DFT results

| compound | space group | case | theory | remark | result | measured |
|---|---|---|---|---|---|---|
| PrO | Fm-3m | - | PBEsol | - | a-axis length 4.911 angstrom | a = 5.031 Å (powder) |
| MgTiGa₂ | P4/mmm | Cd-on-Mg substitution, sublattice concentration 1/8 | r²SCAN | - | average DOS within approximately ±0.4 eV of the Fermi level 0.379 states/eV per atom | - |
| Fe₄Ni₅ | Immm | - | PBEsol | - | a-axis length 2.522 angstrom; unit-cell edge length b 8.803 angstrom; length of lattice vector c 8.810 angstrom; mass density 8.775 g cm⁻³; mean nearest-neighbour distance 2.410 angstrom; smallest interatomic separation 2.345 angstrom | - |
| KInS | Cmcm | As-on-S substitution, sublattice concentration 1/12 | MACE-MPA-0+D3(BJ) (machine-learned potential) | - | ΔE_sub 2.12 eV | - |
| Ru5Ni | R32 | (10-10) surface, 6.6 Å film | PBEsol | - | average DOS within approximately ±0.2 eV of the Fermi level 1.390 states/eV per atom | - |
| Ga₂GeO₅ | Cmcm | (010) facet, thickness t = 9.8 Å | r²SCAN | - | surface energy σ 1.21 J/m2 | - |
| IrPt | - | thin (001)-oriented layer, with a thickness of about 8 Å | HISS | - | calculated band gap 0.00 eV | - |
| CuSn₂ | Pnma | (001) facet, thickness t = 5.9 Å | HISS+SOC | doubtful: it includes the strain energy of another functional's geometry | surface energy σ 0.38 J/m2 | - |
| IrCu₂ | P3̄m1 | Co-on-Cu substitution, sublattice concentration 1/18 | r²SCAN | - | a-axis length 2.645 angstrom; length of lattice vector c 6.300 angstrom; ⟨d⟩ from the doped site to its 12 NNs 2.607 angstrom; volume change per atom 0.140 % | - |
| WSeTe | Pmmn | - | r2SCAN+rVV10 | - | formation energy from the elements -0.33 eV per atom | - |
| NbCo₂Cu | Fm3̄m | - | vdW-DF2 | - | average DOS within approximately ±0.2 eV of the Fermi level 0.397 states/eV per atom; Fermi velocity averaged over the Fermi surface 3.426 10⁵ m/s | - |
| orthorhombic MgGeN₂ | Pna2₁ | Pd-on-Ge substitution, sublattice concentration 1/8 | PBEsol+DMFT | - | largest long-lived d-shell local moment in the paramagnetic state 0.664 Bohr magnetons; largest unscreened (instantaneous) d-shell local moment 1.219 Bohr magnetons | - |
| Ti₄InSnC₂ | P6̄m2 | Al-on-In substitution, sublattice concentration 1/4 | HSE06 | - | average DOS within approximately ±0.4 eV of the Fermi level 0.314 states/eV per atom | - |
| chalcopyrite CuAlSe₂ | I4̄2d | Ir-on-Cu substitution, sublattice concentration 1/10 | r²SCAN | - | a-axis length 5.616 angstrom; length of lattice vector c 11.00 angstrom; ⟨d⟩ from the doped site to its 4 NNs 2.488 angstrom; volume change per atom 0.354 % | - |
| Ti₃CrN₄ | Pmmm | neutral vacant Ti site (site 1 of 2), 32-atom cell, chemical potentials of the pure elements | r²SCAN | - | defect formation enthalpy ΔH_f 3.56 eV | - |
| VCuZn₆ | P4/mmm | neutral Zn on the vanadium site, periodic cell with 32 atoms | PBEsol+DMFT | - | largest long-lived d-shell local moment in the paramagnetic state 1.989 Bohr magnetons; largest unscreened (instantaneous) d-shell local moment 2.723 Bohr magnetons | - |
| WIr₂In | P4/mmm | - | OFR2 | doubtful: it includes the strain energy of another functional's geometry | formation energy from the elements -0.23 eV per atom | - |
| Ge11Si5 | Cm | neutral Si vacancy (site 3 of 5), 48-atom cell, Ge-rich | MACE-MPA-0 (machine-learned potential) | - | defect formation enthalpy ΔH_f 2.18 eV | - |
| Mg₂PbS₃ | P3̄m1 | (112̄0) facet, thickness t = 5.7 Å | HSE06 | - | mean nearest-neighbour distance 2.586 angstrom; height difference between the highest and lowest nuclei in the film 4.143 angstrom; smallest interatomic separation 2.498 angstrom | - |
| CrOF₃ | P4₁ | - | PBEsol | - | calculated HOMO-LUMO energy gap ΔE_HL 1.007 eV | - |
| tetragonal Pt₃Al | P4/mbm | W-on-Pt substitution (site 3 of 3), sublattice concentration 1/24 | HSE06 | doubtful: the cells may differ in a second way, such as a distortion that only some of them made, so their differences needn't come from the stated change | average DOS within approximately ±0.4 eV of the Fermi level 0.354 states/eV per atom | - |
| Sc₂IrPt | P4/mmm | (110) facet, thickness t = 9.1 Å | LDA | doubtful | average DOS within approximately ±0.2 eV of the Fermi level 0.611 states/eV per atom | - |
| YSc5S6 | C2/m | - | HSE06 | - | average DOS within approximately ±0.4 eV of the Fermi level 0.426 states/eV per atom | - |
| yavapaiite-type BaZrP₂O₈ | - | neutral O interstitial, 36-atom cell, chemical potentials of the pure elements | HSE06 | - | defect formation enthalpy ΔH_f 1.85 eV | - |